Calculated properties

* ordered In0.4Al0.6P [Cmc21]: DFT (r2SCAN) formation energy from the elements -0.58 eV per atom
* Ta19Nb4Bi2 [P4/mmm]: DFT (r2SCAN) net magnetization 0.00 μ_B/atom
* MgBeTe2 [Pna21], start: r²SCAN: GW (G0W0 from r2SCAN) calculated band gap 3.96 eV
* Ag2CdSiSeS3 [Cm], P on S's site: the study of a defect (r2SCAN, against HSE06's band edges) formation energy of the defect with the Fermi level at mid-gap, under growth conditions that favour it 1.00 eV
* Ge(SeO3)2 [Pa-3], Se-site As (As_Se): r2SCAN+rVV10, against HSE06's band edges EA − EV 2.60 eV, depth ΔE of the deepest defect level from the closer of Ec and Ev 2.60 eV
* SrCa6Ir [C2/c]: DFT (r2SCAN) ρ_calc 2.66 g/cc, signed distance to the hull of all other phases (positive above) 21 meV atom⁻¹, cohesive energy of the solid 2.84 eV per atom, total DOS at the Fermi energy 0.68 per eV per atom
* LiFe5As4 [C2/m]: DFT (r2SCAN) bulk modulus 95 GPa
* RbTaNb2O8 (rubidium tantalum niobium oxide) [P2/c]: G0W0 from r2SCAN calculated G0W0 band gap 5.68 eV
* intermetallic PdSn2 [Pm-3m]: DFT (r2SCAN) V/N 22.4 Å³ per atom; vs observed: PdSn2 (I41/acd): volume = 21.37 Å³/atom (diffraction)
* Sr2BeSb2 (strontium beryllium antimonide) [Pnma], (110) surface: r2SCAN+rVV10 surface energy σ 0.70 J m⁻²
* Ti3Os5Ge2 (titanium osmium germanide) [R-3m], (10-11) surface: DFT (r2SCAN) surface energy σ 2.97 J m⁻²
* BaSnS3 (barium tin sulfide) [Pnma]: hybrid DFT (HSE06) calculated lowest direct bandgap 1.93 eV, calculated band gap including spin-orbit coupling 1.68 eV
* LiLa2O2 (lithium lanthanum oxide) [I4/mmm]: DFT (r2SCAN) V/N 23.9 Å³ per atom
* Rb2HgCd2Te4 (rubidium mercury cadmium telluride) [I222]: r2SCAN+rVV10 net magnetization 0.00 μ_B/atom
* Gd8Lu4Al17Si3O45N3 [P1]: r2SCAN+U, at the ground state's structure estimated depth of the Ce³⁺ 5d level below the conduction band edge 0.53 eV
* intermetallic Sr6YPd17 [R3m]: DFT (r2SCAN) modulus of rigidity (G) 33 GPa, tensile modulus 89 GPa